Computed values

formula	space group	measured	method	result
BaPd5As3	Cmcm	-	r2SCAN	calculated energy gap 0.0 eV
La3PbC	Pm-3m	-	r2SCAN	electronic density of states N(EF) with SO coupling 0.48 per eV per atom
Ac2NSeBr	C2/m	-	r²SCAN+rVV10 shifted to the HSE06 gap	refractive index (589 nm, nearly ⊥ ab plane) 2.31; real part of the refractive index for E ∥ b at 589 nm 2.45; n(589 nm) at 8° from the a axis 2.48
gold	I4/mmm	-	r2SCAN	ρλ figure of merit along the worst transport axis 8.85 ×10⁻¹⁶ Ω m²
CrMnSb2	P-3m1	-	r2SCAN	first-neighbor distance r(Cr–Sb) 2.78 Å; first-neighbor distance r(Mn–Sb) 2.81 Å
LiTb2CuO2Se2	P-4m2	-	r2SCAN	abs(CQ) for Cu 4.03 MHz; highest nuclear quadrupole resonance frequency of copper 2.02 MHz; Vzz at the Se nucleus 7.63 ×10²¹ V/m²; Se-site field-gradient asymmetry parameter 0.85
FeGe	C2/m	FeGe (hexagonal kagome (CoSn type), P6/mmm): band gap = 0 eV (metallic, no gap)	HSE06	calculated energy gap 0.0 eV
famatinite-type Cu3SbSe4	-	-	r2SCAN	reflectance at a wavelength of 450 nm 34 %; reflectance at a wavelength of 550 nm 31 %; reflectance at a wavelength of 633 nm 31 %; reflectance at a wavelength of 650 nm 31 %
CaRu2Ge2	Fddd	-	r2SCAN	⟨ε2^inter⟩ (800–2500 nm) 21
Cs2AgVSe4	Fddd	-	HSE06	calculated energy gap 2.0 eV
Ra2GdTaO6	Fm-3m	-	r2SCAN	⟨V_Bader⟩(Ra) 25.8 Å^3; ⟨V_Bader⟩(Gd) 14.0 Å^3; ⟨V_Bader⟩(Ta) 8.9 Å^3; ⟨V_Bader⟩(O) 14.0 Å^3
Rh2UO6	P42/mnm	-	r²SCAN shifted to the HSE06 gap	calculated absorption edge offset above Eg 0.19 eV; photon energy hν at the 10 per micron onset of direct absorption 2.57 eV; direct absorption coefficient at 589 nm 0.00 per μm; ideal solar cell efficiency for a 0.5 μm thick absorber with direct absorption only 15.7 %
Sr2TaN3	Cmc21	-	r2SCAN	shear elastic modulus 33.0 GPa; modulus of elasticity 88.3 GPa; lateral contraction ratio ν 0.34; mass per unit volume 5.86 g/cm³; incompressibility K 88.3 GPa; universal anisotropy index A^U 0.91
Cs3La3PuO8	R-3m	-	r²SCAN+U	abs(CQ) for La 123 MHz; highest nuclear quadrupole resonance frequency of lanthanum 26.3 MHz
NiAuZn6	C2/m	-	r2SCAN	absorptive part of the interband relative permittivity at 3 eV 17; absorptive part of the interband relative permittivity at 5 eV 4.9
Mg2Ag3In	Cmmm	-	r2SCAN	⟨q_Bader⟩(Mg) 1.57 e; ⟨q_Bader⟩(Ag) -1.08 e; ⟨q_Bader⟩(In) 0.11 e
TaNiZn	P-62m	-	r2SCAN	reflectance at a wavelength of 450 nm 55 %; reflectance at a wavelength of 550 nm 55 %; reflectance at a wavelength of 633 nm 55 %; reflectance at a wavelength of 650 nm 55 %
Sr4CrMoO8	C2/m	-	r²SCAN+U	m*h (∥ [10−1]) 4.4 m_0; hole mass along the b-axis 4.7 m_0; m*h (∥ [101]) 40 m_0
Sr2NiZn2As3	P63/mmc	-	r2SCAN	⟨V_Bader⟩(Sr) 19.0 Å^3; ⟨V_Bader⟩(Ni) 18.4 Å^3; ⟨V_Bader⟩(Zn) 15.3 Å^3; ⟨V_Bader⟩(As) 29.6 Å^3
V8Rh	I4/mmm	-	r2SCAN	wavelength of the reflectance dip 480 nm; R at the reflectance dip 54 %
LaTi2Rh2	I4/mmm	-	r2SCAN	⟨ε2^inter⟩ (800–2500 nm) 32
TlSrMnCl5	C2/c	-	r²SCAN+U+rVV10	⟨V_Bader⟩(Tl) 33.7 Å^3; ⟨V_Bader⟩(Sr) 18.8 Å^3; ⟨V_Bader⟩(Mn) 14.3 Å^3; ⟨V_Bader⟩(Cl) 36.0 Å^3
Fe2P-type Pt2Ge	P-62m	-	r2SCAN	absorptive part of the interband relative permittivity at 3 eV 13; absorptive part of the interband relative permittivity at 5 eV 9.5
Mn3CoAsP3	Pm	-	r2SCAN	⟨q_Bader⟩(Mn) 0.73 e; ⟨q_Bader⟩(Co) 0.20 e; ⟨q_Bader⟩(As) -0.43 e; ⟨q_Bader⟩(P) -0.65 e